Crystal & Symmetry & System & Functional & Remark & Result & experiment \\
\hline
GaI$_{2}$ & C2/m & neutral gallium antisite on the iodine site (2-fold site), periodic cell with 24 atoms & DFT-LDA & - & calculated occupied-unoccupied gap 0.449 eV & - \\
Ag$_{5}$Sn & R32 & - & DFT (PBEsol) & - & formation energy per atom -0.04 eV atom⁻¹ & - \\
BaSr$_{2}$S$_{3}$ & Immm & substitutional lutetium impurity at the strontium site, 1 of 10 replaced & r2SCAN+SOC & doubtful: it includes the strain energy of another functional's geometry & substitutional energy 1.20 eV & - \\
Cs$_{2}$Ag$_{2}$ZrS$_{3}$Se & P1 & neutral missing silver atom (site 1 of 2), periodic cell with 36 atoms & DFT (PBEsol) & - & calculated widest band gap in the vicinity of the Fermi level 2.159 eV; calculated occupied-unoccupied gap 0.000 eV & - \\
La$_{2}$CdZnSbPO$_{2}$ & I2$_{1}$2$_{1}$2$_{1}$ & - & HSE12s & - & calculated energy gap 1.43 eV & - \\
Cd$_{4}$HgS$_{5}$ & Imm2 & (100) surface, d$_{slab}$ = 8.3 Å & DFT (PBEsol) & - & surface formation energy 0.38 J/m^2 & - \\
Sr$_{2}$BN$_{2}$F & Pnma & substitutional sodium impurity at the strontium site (9-fold site), 1 of 16 replaced & r2SCAN meta-GGA & doubtful: the moment doesn't fit the electron count, so bands are partly filled on this k-mesh & M$_{tot}$ per cell 0.667 μB; maximum site-projected spin moment 0.078 μB & - \\
V$_{4}$W$_{5}$ & I4/mmm & substitutional titanium impurity at the vanadium site, 12.5% Ti-doped & r2SCAN meta-GGA & - & N(E) within ~0.4 eV of E$_{F}$ 0.839 states/eV per atom & - \\
cotunnite HfO$_{2}$ & - & substitutional tellurium impurity at the hafnium site, 1 of 8 replaced & r2SCAN meta-GGA & - & substitutional energy 8.97 eV & - \\
LuAgSn & P6$_{3}$mc & - & SOGGA & - & N(E) within ~0.2 eV of E$_{F}$ 0.166 states/eV per atom & - \\
Ca$_{3}$Al$_{2}$Ge$_{4}$ & C2/m & - & DFT (PBEsol) & without LO-TO splitting & highest Γ-point phonon frequency 318 cm⁻¹ & - \\
Cd$_{3}$HgS$_{4}$ & P$\bar{4}$m2 & substitutional antimony impurity at the sulfur site (next to 4 Cd), 1 of 16 replaced & r2SCAN meta-GGA & doubtful & M$_{tot}$ per cell 0.333 μB; maximum site-projected spin moment 0.108 μB & - \\
Ba$_{2}$BiTaO$_{6}$ & R$\bar{3}$ & substitutional molybdenum impurity at the bismuth site, 1 of 4 replaced & r2SCAN meta-GGA & doubtful & maximum site-projected spin moment 1.956 μB & - \\
InAlSe$_{2}$ & I4/mcm & (100) surface, d$_{slab}$ = 12.2 Å & r2SCAN meta-GGA & - & surface formation energy 0.16 J/m^2 & - \\
anatase TiO2 & I41/amd & (101) surface, 10.5 Å film & r2SCAN+D3(BJ)-ATM & - & E$_{vac}$ − E$_{VBM}$ 7.82 eV & ionisation energy = 8.07 eV ((101) face, photoelectron spectroscopy) \\
Ti$_{3}$AuAl$_{2}$ & Cmmm & (010) surface, d$_{slab}$ = 5.9 Å & DFT (PBEsol) & - & E$_{vac}$ − E$_{F}$ 4.09 eV & - \\
NiAl$_{2}$O$_{4}$ & I4$_{1}$/amd & substitutional mercury impurity at the aluminum site, 1 of 8 replaced & HSE06 hybrid DFT & - & N(E) within ~0.4 eV of E$_{F}$ 0.096 states/eV per atom; spin polarization ratio near the Fermi energy -92.65 %; M$_{tot}$ per cell 9 μB; maximum site-projected spin moment 1.768 μB & - \\
TaAlB & Cmcm & (100) surface, d$_{slab}$ = 6.6 Å & HSE06 hybrid DFT & - & N(E) within ~0.2 eV of E$_{F}$ 0.420 states/eV per atom & - \\
Sc$_{5}$SiTe$_{5}$ & C2/m & - & r2SCAN meta-GGA & - & atomic volume 26.5 Å^3/atom & - \\
Ba$_{2}$In$_{2}$Bi$_{2}$P & C2/m & - & HSE06 hybrid DFT & - & calculated energy gap 0.00 eV & - \\
YCuSi & P$\bar{6}$m2 & (11$\bar{2}$0) surface, d$_{slab}$ = 16.3 Å & r2SCAN+SOC & - & E$_{vac}$ − E$_{F}$ 3.97 eV & - \\
TiW2Mn & F-43m & - & r2SCAN meta-GGA & without LO-TO splitting & highest Γ-point phonon frequency 296 cm⁻¹ & - \\
SrCaB$_{4}$C$_{4}$ & I422 & - & HSE06 hybrid DFT & - & reciprocal of the direction-averaged inverse hole effective mass 0.483 m_e; Hill-averaged shear modulus G$_{H}$ 98.56 GPa; Hill-averaged Young's modulus 239.0 GPa; ΔE$_{mix}$ vs. I4/mcm SrB$_{2}$C$_{2}$ and I4/mcm CaB$_{2}$C$_{2}$ 11.51 meV/atom; Voigt-Reuss-Hill Poisson ratio ν$_{VRH}$ 0.213; longitudinal sound speed in the polycrystalline material 9.149 km s⁻¹ & - \\
La$_{2}$Zn$_{2}$In & P4/mbm & (100) surface, d$_{slab}$ = 7.2 Å & r2SCAN meta-GGA & - & N(E) within ~0.2 eV of E$_{F}$ 0.973 states/eV per atom & - \\
CdTiTeO$_{6}$ & P312 & - & DFT (PBEsol) & - & lowest zone-centre optic mode frequency (negative when imaginary) 78.82 cm⁻¹ & - \\
Sr$_{4}$IrAu & P4/mmm & - & HSE06 hybrid DFT & doubtful: it includes the strain energy of another functional's geometry & formation energy per atom -0.31 eV atom⁻¹ & - \\
Au8Ge & I4/mmm & neutral Ge-on-Au antisite (next to 10 Au and 2 Ge), 27-atom cell, Ge-rich & DFT-LDA & doubtful: it includes the strain energy of another functional's geometry & E$_{form}$ 0.27 eV & - \\
Sc$_{2}$IrAg & Fm$\bar{3}$m & (110) surface, d$_{slab}$ = 9.3 Å & r2SCAN meta-GGA & - & mean nearest-neighbour distance 2.756 Å; slab thickness d between the centres of the outermost atoms 7.051 Å; minimum distance between any two atoms 2.616 Å & - \\
MgTi4InN2 & P-6m2 & (11-20) surface, 4.6 Å film & r2SCAN meta-GGA & - & E$_{vac}$ − E$_{F}$ 3.58 eV & - \\
LaZnNiGe2 & I-4m2 & - & DFT (PBEsol) & - & lowest zone-centre optic mode frequency (negative when imaginary) 43.48 cm⁻¹ & - \\
NaLaSe$_{2}$ & R$\bar{3}$m & - & sX-LDA & - & calculated minimum direct energy gap 3.033 eV & - \\
CaScPt$_{2}$Ga$_{2}$ & P$\bar{3}$m1 & substitutional magnesium impurity at the scandium site, 1 of 6 replaced & DFT (PBEsol) & - & N(E) within ~0.4 eV of E$_{F}$ 0.562 states/eV per atom & - \\